First-principles data

## CuV (Pm-3m)
HSE12 results
volume: 12.7 Å³/atom

## Ti4AlN3 (P63/mmc)
r2SCAN results
volume: 11.3 Å³/atom
observed: volume 11.33 Å³/atom (diffraction)